Simulation summary

Ca2TaN3 in Cmc21
functional: DFT (r2SCAN)
elastic constant C44: 79.0 GPa
elastic constant C55: 70.0 GPa
elastic constant C66: 22.5 GPa

BaHfGe2O7 in C2
functional: DFT (r2SCAN)
elastic constant C44: 81.7 GPa
elastic constant C55: 76.7 GPa
elastic constant C66: 43.7 GPa
elastic constant C15: -1.6 GPa
elastic constant C25: 39.1 GPa
elastic constant C35: 20.3 GPa

wurtzite cadmium(II) selenide in P63mc
functional: r2SCAN+rVV10 and r2SCAN
elastic constant C11: 73.5 GPa
elastic constant C12: 47.3 GPa
elastic constant C13: 40.3 GPa
elastic constant C33: 83.3 GPa
elastic constant C44: 12.1 GPa
expt.: C11 74.1 GPa, C12 45.2 GPa (single crystal, 298 K), C13 39.3 GPa (at room temperature, on a single crystal), C33 83.6 GPa (hexagonal), C44 13.2 GPa (at room temperature, on a single crystal)

SrSn3Se4 in Pm
functional: r2SCAN+rVV10 and r2SCAN
elastic constant C11: 52.8 GPa
elastic constant C12: 37.2 GPa
elastic constant C13: 11.5 GPa
elastic constant C22: 75.6 GPa
elastic constant C23: 12.6 GPa
elastic constant C33: 65.8 GPa

AgMgPO4 in I-4
functional: DFT (r2SCAN)
elastic constant C11: 103 GPa
elastic constant C12: 54.9 GPa
elastic constant C13: 66.5 GPa
elastic constant C33: 89.6 GPa
elastic constant C44: 20.5 GPa
elastic constant C66: 20.8 GPa

CaHPO4·2H2O in Cc
functional: r2SCAN+rVV10 and r2SCAN
elastic constant C44: 19.4 GPa
elastic constant C55: 28.9 GPa
elastic constant C66: 13.1 GPa
elastic constant C15: -3.7 GPa
elastic constant C25: -2.4 GPa
elastic constant C35: -7.9 GPa

Ba3Y4O9 in R32
functional: DFT (r2SCAN)
elastic constant C11: 191 GPa
elastic constant C12: 85.7 GPa
elastic constant C13: 56.9 GPa
elastic constant C33: 211 GPa
elastic constant C44: 38.9 GPa
elastic constant C14: -3.3 GPa

ZnInAlSe4 in I-4
functional: r2SCAN+rVV10 and r2SCAN
elastic constant C11: 63.4 GPa
elastic constant C12: 38.6 GPa
elastic constant C13: 32.2 GPa
elastic constant C33: 62.1 GPa
elastic constant C44: 32.2 GPa
elastic constant C66: 39.0 GPa

manganese(II) hexafluoroarsenate in I-42d
functional: r2SCAN+U and HSE06
elastic constant C11: 39.7 GPa
elastic constant C12: 8.6 GPa
elastic constant C13: 9.2 GPa
elastic constant C33: 44.7 GPa
elastic constant C44: 8.1 GPa
elastic constant C66: 0.8 GPa

MgTa2O6 in Pmn21
functional: DFT (r2SCAN)
elastic constant C11: 409 GPa
elastic constant C12: 50.4 GPa
elastic constant C13: 54.8 GPa
elastic constant C22: 289 GPa
elastic constant C23: 97.1 GPa
elastic constant C33: 224 GPa

SrGaAsO in P63mc
functional: DFT (r2SCAN)
elastic constant C11: 133 GPa
elastic constant C12: 48.1 GPa
elastic constant C13: 35.0 GPa
elastic constant C33: 96.2 GPa
elastic constant C44: 35.0 GPa

SrCaTi2O6 in Pmc21
functional: DFT (r2SCAN)
elastic constant C11: 314 GPa
elastic constant C12: 123 GPa
elastic constant C13: 101 GPa
elastic constant C22: 291 GPa
elastic constant C23: 65.8 GPa
elastic constant C33: 257 GPa

CuAl5Se8 in C2
functional: DFT (r2SCAN)
elastic constant C11: 87.1 GPa
elastic constant C12: 35.5 GPa
elastic constant C13: 11.7 GPa
elastic constant C22: 70.1 GPa
elastic constant C23: 35.1 GPa
elastic constant C33: 87.3 GPa

MgZn2Te3 in Cc
functional: r2SCAN+rVV10 and r2SCAN
elastic constant C44: 17.8 GPa
elastic constant C55: 17.1 GPa
elastic constant C66: 21.9 GPa
elastic constant C15: 7.1 GPa
elastic constant C25: -6.7 GPa
elastic constant C35: -0.2 GPa

Sr2FeAl3O8 in P21
functional: r2SCAN+U and HSE06
elastic constant C11: 152 GPa
elastic constant C12: 68.9 GPa
elastic constant C13: 51.5 GPa
elastic constant C22: 122 GPa
elastic constant C23: 36.4 GPa
elastic constant C33: 120 GPa

ZnAl2Se2S2 in C2
functional: DFT (r2SCAN)
elastic constant C11: 102 GPa
elastic constant C12: 38.6 GPa
elastic constant C13: 11.8 GPa
elastic constant C22: 73.9 GPa
elastic constant C23: 37.3 GPa
elastic constant C33: 86.5 GPa

Ba5Si2N6 in P212121
functional: DFT (r2SCAN)
elastic constant C44: 21.7 GPa
elastic constant C55: 23.5 GPa
elastic constant C66: 28.3 GPa

FeCr2SeS3 in Cm
functional: r2SCAN+U and HSE06
elastic constant C11: 106 GPa
elastic constant C12: 34.6 GPa
elastic constant C13: 50.8 GPa
elastic constant C22: 157 GPa
elastic constant C23: 50.5 GPa
elastic constant C33: 125 GPa

LaMgFeSnO6 in Pc
functional: r2SCAN+U and HSE06
elastic constant C11: 290 GPa
elastic constant C12: 129 GPa
elastic constant C13: 116 GPa
elastic constant C22: 302 GPa
elastic constant C23: 114 GPa
elastic constant C33: 256 GPa

Ge7Si9 in Pm
functional: DFT (r2SCAN)
elastic constant C44: 48.3 GPa
elastic constant C55: 76.6 GPa
elastic constant C66: 76.5 GPa
elastic constant C15: 0.0 GPa
elastic constant C25: 0.0 GPa
elastic constant C35: 0.0 GPa

SrZnSnSe4 in Ama2
functional: r2SCAN+rVV10 and r2SCAN
elastic constant C44: 26.0 GPa
elastic constant C55: 16.5 GPa
elastic constant C66: 13.6 GPa

Ag2MgSnTe4 in I-42m
functional: r2SCAN+rVV10 and r2SCAN
elastic constant C11: 52.0 GPa
elastic constant C12: 39.0 GPa
elastic constant C13: 37.8 GPa
elastic constant C33: 53.7 GPa
elastic constant C44: 17.0 GPa
elastic constant C66: 18.0 GPa

BiInSe3 in R3m
functional: r2SCAN+rVV10 and r2SCAN
elastic constant C11: 78.6 GPa
elastic constant C12: 40.3 GPa
elastic constant C13: 18.6 GPa
elastic constant C33: 36.2 GPa
elastic constant C44: 10.4 GPa
elastic constant C14: 1.1 GPa

GaAl2As3 in Cc
functional: DFT (r2SCAN)
elastic constant C11: 144 GPa
elastic constant C12: 45.1 GPa
elastic constant C13: 35.8 GPa
elastic constant C22: 144 GPa
elastic constant C23: 36.0 GPa
elastic constant C33: 153 GPa

santite (KB5O6(OH)4·2H2O)
functional: r2SCAN+rVV10 and r2SCAN
elastic constant C44: 10.3 GPa
elastic constant C55: 4.9 GPa
elastic constant C66: 7.6 GPa

Pb2NbO2(SeO3)2Cl in P21
functional: DFT (r2SCAN)
elastic constant C44: 25.0 GPa
elastic constant C55: 24.2 GPa
elastic constant C66: 28.9 GPa
elastic constant C15: 6.7 GPa
elastic constant C25: 5.5 GPa
elastic constant C35: -3.3 GPa

half-Heusler TiRhSb
functional: DFT (r2SCAN)
elastic constant C11: 230 GPa
elastic constant C12: 118 GPa
elastic constant C44: 66.3 GPa

La3CoSiS7 in P63
functional: r2SCAN and HSE06
elastic constant C11: 110 GPa
elastic constant C12: 43.6 GPa
elastic constant C13: 49.5 GPa
elastic constant C33: 103 GPa
elastic constant C44: 37.2 GPa

Ag2SiSe3 in Cc
functional: r2SCAN+rVV10 and r2SCAN
elastic constant C11: 45.2 GPa
elastic constant C12: 24.1 GPa
elastic constant C13: 21.4 GPa
elastic constant C22: 94.9 GPa
elastic constant C23: 46.4 GPa
elastic constant C33: 84.9 GPa

C6H16Cl2N2O3 in P21
functional: r2SCAN+rVV10 and r2SCAN
elastic constant C11: 43.0 GPa
elastic constant C12: 24.2 GPa
elastic constant C13: 17.8 GPa
elastic constant C22: 34.2 GPa
elastic constant C23: 14.0 GPa
elastic constant C33: 33.0 GPa

β-sodium metagallate
functional: DFT (r2SCAN)
elastic constant C44: 49.8 GPa
elastic constant C55: 26.3 GPa
elastic constant C66: 50.5 GPa

Zn5Te4S in Imm2
functional: r2SCAN+rVV10 and r2SCAN
elastic constant C11: 97.7 GPa
elastic constant C12: 25.3 GPa
elastic constant C13: 44.4 GPa
elastic constant C22: 101 GPa
elastic constant C23: 45.5 GPa
elastic constant C33: 77.3 GPa